When unstrained CrSi2 (C40, P6222) is measured, the electron mass is 20.2 m_e (density-of-states).
Q: What does PBEsol give for CrSi2 in P6422 (-1.2% uniaxial strain along [0001])?
A: The mean electron effective mass is 0.81 m_e.

Task: estimate the r2SCAN result for orthorhombic Rb2TaNbO6 in Pmm2, #25.
Answer: mean electron effective mass 0.57 m_e

Q: What does PBE give for gahnite (ZnAl2O4) (under biaxial strain of -0.8% in the (001) plane) (remark: doubtful: the differences between the cells may be largely numerical noise or rounding)?
A: The mean electron effective mass is 0.34 m_e.

Task: estimate the PBE result for tetragonal Al4As3PO16 in I-4, #82 (+3% axial strain in the [001] direction).
Answer: mean electron effective mass 0.66 m_e

Q: What does PBE give for hexagonal ordered Li3P0.5As0.5 in P-6m2, #187 (under biaxial strain of +1.5% in the (10-10) plane)?
A: The mean electron effective mass is 0.30 m_e.

Q: What does PBE give for Pb3Hf2TiO9 in P4/mmm?
A: The mean electron effective mass is 0.80 m_e.

Experimentally, ZnS (F-43m) has an electron mass of 0.2 m_e (infrared cyclotron resonance in pulsed fields).
Q: What does r2SCAN give for 4H-ZnS in P63mc?
A: The mean electron effective mass is 0.20 m_e.

Task: estimate the LDA result for W4Se5Te3 in P3m1.
Answer: mean electron effective mass 0.44 m_e

Q: What does GFN1-xTB (tight binding) give for orthorhombic ordered W0.25Mo0.75Se2 in Imm2, #44?
A: The mean electron effective mass is 0.95 m_e.

Q: What does PBEsol give for monoclinic Mg3In2GeO8 in Cm, #8 (lattice parameters set to Cd3In2GeO8 values)?
A: The mean electron effective mass is 0.23 m_e.

Q: What does PBE give for orthorhombic Al7PAs6 in Imm2, #44 (remark: doubtful)?
A: The mean electron effective mass is 0.33 m_e.

Task: estimate the PBEsol result for orthorhombic KLaZr2O6 in Amm2, #38 (remark: doubtful).
Answer: mean electron effective mass 0.68 m_e

Task: estimate the PBE result for monoclinic MgSnO3 in C2/m, #12.
Answer: mean electron effective mass 0.28 m_e

As measured, CdTe (F-43m) at ambient pressure has an electron mass of 0.096 m_e.
Task: estimate the PBE result for zincblende CdTe in F-43m, #216 (at p = 2 GPa).
Answer: mean electron effective mass 0.06 m_e

Task: estimate the RPBE result for rhombohedral MgBi2TiO6 in R3, #146 (under biaxial strain of +0.8% in the (0001) plane).
Answer: mean electron effective mass 0.93 m_e

Task: estimate the SCAN result for monoclinic BiS2 in C2/m, #12 (+0.8% axial strain in the [100] direction).
Answer: mean electron effective mass 0.37 m_e

Q: What does PBE give for monoclinic TaNb2VO10 in Pm, #6 (remark: doubtful)?
A: The mean electron effective mass is 1.08 m_e.

Q: What does PBE+D3(BJ) give for rhombohedral MoSeTe in R3m, #160?
A: The mean electron effective mass is 0.49 m_e.

Task: estimate the r2SCAN result for monoclinic HfZrGe2O8 in Cm, #8 (remark: doubtful).
Answer: mean electron effective mass 0.92 m_e

Task: estimate the optB88-vdW result for rhombohedral LuGa2AlS6 in R3, #146.
Answer: mean electron effective mass 0.18 m_e

Task: estimate the r2SCAN+D3(BJ) result for triclinic Cd3Br4Cl2 in P-1, #2 (under biaxial strain of -1.2% in the (100) plane).
Answer: mean electron effective mass 0.32 m_e

Q: What does optB88-vdW give for HgHfCO in P3m1 (remark: doubtful: the gap is so narrow that the bands may be inverted)?
A: The mean electron effective mass is 0.38 m_e.

Q: What does PBE give for rhombohedral Li2TaNbO6 in R-3, #148 (under biaxial strain of +1.5% in the (0001) plane)?
A: The mean electron effective mass is 0.61 m_e.

Q: What does LAK give for trigonal Ca6Sb3Br2Cl in P31m, #157?
A: The mean electron effective mass is 0.37 m_e.